Calculations on hexagonal YAlO3 in P6_3/mmc, hexagonal with PBEsol yield a volume of 12 Å³ per atom. When it is measured, the volume is 12.34 Å³/atom (diffraction).